DFT results

| Crystal | Symmetry | System | Method | Remark | Result | experiment |
|---|---|---|---|---|---|---|
| intermetallic LaAg4Ga2(131) | Cmmm, #65 | - | r2SCAN | - | E_surf 1.00 J/m² | - |
| intermetallic Ti2ReHg | Fm-3m, #225 | - | r2SCAN+rVV10 | - | calculated density 12.29 g/cm³; E_hull (compound itself excluded from the hull) 175 meV/atom; cohesive energy Ec 4.81 eV atom⁻¹; electronic density of states at the Fermi level N(EF) 0.61 per eV per atom | - |
| nickel indium chromium selenide (NiInCr4Se8) | F-43m, #216 | - | Boltzmann equation in r2SCAN | without scattering by spins | r2SCAN Boltzmann-transport lattice thermal conductivity anisotropy (highest/lowest direction) at room temperature 1.00; lattice contribution to the thermal conductivity along the least conducting axis at room temperature, calculated by solving the BTE with the r²SCAN functional 8.36 W/m-K; directionally averaged lattice contribution to the thermal conductivity at room temperature (DFT, r2SCAN) 8.4 W/m-K | - |
| Bi6WO12 | R-3 | - | r2SCAN+rVV10 | - | max. AOFM for longitudinal acoustic waves 63.35 10⁻¹⁵ s³/kg; largest Brillouin scattering figure of merit n⁷p²/ρv 1163.4 10⁻⁹ m² s/kg; pressure dependence of the mean index of refraction d⟨n⟩/dP 16.70 10⁻³ per GPa; highest photoelastic stress coefficient 42.9 per TPa | - |
| hafnium titanium oxide (HfTi2O6) | C2/m, #12 | - | r2SCAN | - | K0 174 GPa | - |
| calcium gallium nitride (CaGa2N2) | R-3m, #166 | - | HSE06 | - | calculated smallest direct gap 2.35 eV | - |
| CaAg3Ga2 | Cmmm | - | Meep, on r2SCAN | - | ER of the wire-grid polarizer (WGP) at 365 nm 20.5 dB; transmission of the wire grid at 365 nm 65 % | - |
| intermetallic Sc2Mg3Ag3 | R3m, #160 | - | Meep, on r2SCAN | - | ER of the wire-grid polarizer (WGP) at 365 nm 19.1 dB; transmission of the wire grid at 365 nm 63 % | - |
| silver cadmium aluminum telluride (AgCd2AlTe4) | I-4, #82 | (103) face | r2SCAN | - | E_surf 0.36 J/m² | - |
| erbium aluminum sulfide (Er2AlS) | Cmcm, #63 | temperature: 300, mass of: S, mass: 96.0 | Boltzmann equation in r2SCAN, with S's mass set to 96 | - | r²SCAN BTE mode-averaged phonon linewidth normalized by frequency at room temperature with mass substitution on one element 1.48 %; off-diagonal share of the phonon thermal conductivity at room temperature from r2SCAN Boltzmann transport with one atomic species assigned a different mass 1.66 %; 4-phonon to total scattering rate ratio τ_4ph⁻¹/τ_tot⁻¹ for heat-carrying modes with one element's mass rescaled (phonon BTE, r2SCAN, 300 K) 6.2 %; κ-weighted median phonon MFP at room temperature with mass substitution on one element (Boltzmann transport, r2SCAN meta-GGA) 53.2 nm | - |
| Magnéli phase V5O9 | P-1, #2 | - | harmonic phonons in HSE06 (with PBEsol+U's Born charges) | - | one-dimensional root-mean-square displacement of vanadium at 298 K (HSE06) 0.059 Å; vanadium phonon band centre (HSE06 hybrid functional) 318 cm⁻¹ | - |
| Ag2SiS3 | Cc | - | a thermal average over PBEsol's bands (fitted to HSE06's) | - | electron conductivity effective mass 0.25 m_e | - |
| GeSi7 | P-43m, #215 | temperature: 300, mass of: Ge, mass: 28.1 | Boltzmann equation in the hybrid HSE06, with Ge's mass set to 28.1 | - | average lattice thermal conductivity at room temperature from the Boltzmann transport equation (HSE06, mass of one element changed) 146.98 W/m-K; maximum directional κ_lat at room temperature from the phonon BTE with HSE06 force constants and an artificial mass for one element 146.98 W/m-K; smallest principal value of the HSE06 BTE lattice thermal conductivity tensor at room temperature with the mass of one element artificially altered 146.98 W/m-K; lattice thermal conductivity anisotropy ratio κ_max/κ_min at room temperature (BTE, HSE06, one element's mass changed) 1.00; isotopically pure κ_lat at room temperature (orientational average, phonon BTE, HSE06, mass substitution on one element) 156.90 W/m-K; HSE06-BTE average phonon linewidth normalized by frequency at room temperature with mass substitution on one element 0.30 % | - |
| CuNi4S8 | F-43m | - | r2SCAN | - | ΔHf -0.38 eV atom⁻¹ | - |
| Cd2ZnSe3 | Imm2 | - | HSE06 | - | magnetization M 0.00 μB/atom | - |
| AuBi2 | Pa-3 | - | r2SCAN | - | line resistivity at 8 nm linewidth and 300 K (square cross-section, r2SCAN) 55.3 μΩ·cm | - |
| scandium silicide (Sc2Si) | Pnma, #62 | - | r2SCAN | - | cell volume per atom 20.4 A^3/atom | - |
| Cu2ZnGeSe2S2 | C2, #5 | - | HSE06+D3 | - | calculated energy band gap 1.73 eV | Cu2ZnGeSe2S2 (alloy, I-4): band gap 1.69 eV (film, external quantum efficiency edge) |
| NbTe5 | Cmcm | - | rev-vdW-DF2 | - | cell volume per atom 31.1 A^3/atom | - |
| intermetallic HfNi4Pd | F-43m, #216 | - | LDA | - | spin-fluctuation repulsion μs 0.44 | - |
| La4Bi3 | I-43d | - | PBEsol, quasi-harmonic to first order | - | average linear thermal expansion coefficient at room temperature (PBEsol) 11.6 ×10⁻⁶ K⁻¹; DFT-PBEsol average linear TEC in the range 300–1000 K 12.1 ×10⁻⁶ K⁻¹; mode-averaged Grüneisen parameter at room temperature calculated with the PBEsol functional 1.49; (∂P/∂T)_V at room temperature from PBEsol 1.89 MPa/K | - |
| Sc2(CN2)3 | R-3c | - | HSE06 | - | magnetization M 0.00 μB/atom | - |
| CaAs2O6 | P-31m, #162 | - | HSE06 | - | magnetization M 0.00 μB/atom | - |
| CaNi3Cu2 | P6/mmm | - | revTPSS | - | magnetization M 0.00 μB/atom | - |